First-principles data

Calculations on In3BN4 (P-43m) (at 6 GPa) with r2SCAN meta-GGA yield an atomic volume of 12.1 Å³/atom.

With HSE06 hybrid DFT, we obtain for cubic Ba4Po3Te (Pm-3m) a polycrystalline longitudinal sound velocity of 2.890 km s⁻¹, a polycrystalline transverse sound velocity of 1.655 km s⁻¹ and a θ_D^el of 153.2 K.

Calculations on tetragonal ordered Mg0.5Cd0.5S (P4/mmm) with HSE06 hybrid DFT yield an atomic volume of 19.1 Å³/atom.

Calculations on Ga2Te5 (I4/m) (+2.25% uniaxial strain along [100], other dimensions held) with HSE12 (remark: without LO-TO splitting) yield an ω_max(Γ) of 240 1/cm.

With DFT (PBEsol), we obtain for tetragonal silicon carbide (P4_2/mnm) (-1% [100] uniaxial strain) (remark: without LO-TO splitting) an ω_max(Γ) of 908 1/cm. Experimentally, unstrained SiC (3C (zinc blende), F-43m) has a highest zone-centre phonon of 797.5 cm⁻¹ (292 K, FTIR reflectance).

With PET-OMat-S (machine-learned potential), we obtain for hexagonal Ir3Co2Ti3 (P-62m) an elastic constant C44 of 16.34 GPa, a Poisson's ratio (Hill) of 0.418, a polycrystalline longitudinal sound velocity of 4.548 km s⁻¹, a polycrystalline transverse sound velocity of 1.706 km s⁻¹ and a θ_D^el of 238.9 K.

Calculations on monoclinic AlGa2InN2As2 (Pm) (under 6 GPa) with r²SCAN+SOC yield an atomic volume of 16.4 Å³/atom.

Calculations on orthorhombic GaIrS (Pmn2_1) with DFT (PBEsol) (remark: doubtful) yield an ε_s of 28.2.

With DFT (PBEsol), we obtain for rhombohedral In5NP2As2 (R3m) a G_H of 27.38 GPa, a VRH-averaged elastic modulus E of 72.22 GPa, an elastic constant C11 of 104.6 GPa, an elastic constant C12 of 48.51 GPa, an elastic constant C13 of 41.22 GPa and an elastic constant C33 of 128.1 GPa.

Calculations on tetragonal rubidium tetrachlorochromate(II) (I4/mmm) with r2SCAN meta-GGA yield a magnetic moment per atom of 0.57 Bohr magnetons per atom.

With HISS, we obtain for δ′-niobium nitride (P6_3/mmc) a D(E) averaged from about 0.2 eV below to about 0.2 eV above E_F of 0.113 states/eV per atom.

Calculations on orthorhombic MoTa2O8 (Cmm2) with DFT (PBEsol) yield a directionally averaged hole effective mass (harmonic mean) of 2.398 m0.

Calculations on CaTi2O4-type magnesium aluminate with r²SCAN+D3(BJ)-ATM yield an atomic volume of 8.5 Å³/atom. Experiment gives MgAl2O4 (Fd-3m) a volume of 9.42 Å³/atom (diffraction).

With HSE06 hybrid DFT, we obtain for rhombohedral AlBiSbInO6 (R3) (under 2 GPa) an atomic volume of 12.9 Å³/atom.

Calculations on WZ indium phosphide (+1.5% strain along [1-100], no Poisson relaxation) with B3PW91 yield a calculated VBM–CBM gap of 1.52 eV. In experiments on InP (P63mc), the band gap is 1.42 eV (nanostructure, 300 K, photoluminescence).

Calculations on tetragonal ordered AlP0.8Sb0.2 (I-4m2) with DFT (PBEsol) yield a directionally averaged hole effective mass (harmonic mean) of 0.376 m0, a G_H of 40.88 GPa, a VRH-averaged elastic modulus E of 104.5 GPa, an elastic constant C11 of 143.0 GPa and an elastic constant C12 of 34.34 GPa.

Calculations on tetragonal MgCs2I4 (I4/mmm) with vdW-DF-C09 yield a formation enthalpy of -1.83 eV/atom.

With DFT (PBEsol), we obtain for hexagonal Ga3Cu2Sc (P6/mmm) a lowest ω_opt(Γ) (< 0 if imaginary) of -49.61 1/cm.

Calculations on rhombohedral AlInPSb (R3m) (-1.2% [1-100] uniaxial strain) with DFT (PBEsol) yield an atomic volume of 27.0 Å³/atom.

Calculations on trigonal Al2In4P3Sb3 (P3m1) (+0.8% [11-20] uniaxial strain) with rev-vdW-DF2 yield a calculated VBM–CBM gap of 0.00 eV.

Calculations on orthorhombic PbGe (Pmma) (using the SnGe cell parameters) with r²SCAN+SOC yield a D(E) averaged from about 0.2 eV below to about 0.2 eV above E_F of 0.125 states/eV per atom.

With DFT-LDA, we obtain for MgSnPAs (R3m) an atomic volume of 26.0 Å³/atom.

With DFT (PBEsol), we obtain for tetragonal Li7O2I3 (I4/mmm) a directionally averaged hole effective mass (harmonic mean) of 2.147 m0, a G_H of 20.27 GPa, a VRH-averaged elastic modulus E of 49.09 GPa, an elastic constant C11 of 66.17 GPa and an elastic constant C12 of 23.21 GPa.

With HSE06 hybrid DFT, we obtain for Sc4CuPd3 (P4/mmm) (remark: doubtful: it includes the strain energy of another functional's geometry) a formation enthalpy of -0.87 eV/atom.

With mBEEF, we obtain for Nb3TiC2N2 (Pmm2) (remark: doubtful: it includes the strain energy of another functional's geometry) a formation enthalpy of -0.96 eV/atom.

Calculations on trigonal Zr2HfGeC4 (P3m1) with PET-OMAD-S (machine-learned potential) (remark: without LO-TO splitting) yield an ω_max(Γ) of 664 1/cm.

Calculations on tetragonal Al3MgBa (I-4m2) with HISS yield an elastic constant C33 of 95.34 GPa, an elastic constant C44 of 51.75 GPa, a Poisson's ratio (Hill) of 0.181, a polycrystalline longitudinal sound velocity of 5.627 km s⁻¹, a polycrystalline transverse sound velocity of 3.511 km s⁻¹ and a θ_D^el of 393.9 K.

With HSE06 hybrid DFT, we obtain for orthorhombic CoPt2W (Cmmm) an atomic volume of 14.7 Å³/atom.

With MS1, we obtain for tetragonal niobium arsenide (P4/nmm) (using the HfAs cell parameters) a calculated VBM–CBM gap of 0.00 eV. Experiment gives unstrained NbAs (I41md) a band gap of 0 eV (a metal, no gap).

Calculations on beta-mercury sulfide (biaxially strained by +3% in the (001) plane) with LDA+SOC yield an atomic volume of 24.5 Å³/atom. Experiment gives unstrained HgS (F-43m) a volume of 25.05 Å³/atom (diffraction).

With HSE06+BSE, we obtain for orthorhombic ordered Mg0.875Cd0.125O (Cmmm) a n(589 nm) with excitonic effects of 1.882.

With GAM, we obtain for tetragonal NaRbSe (P4/nmm) (remark: without LO-TO splitting) an ω_max(Γ) of 178 1/cm.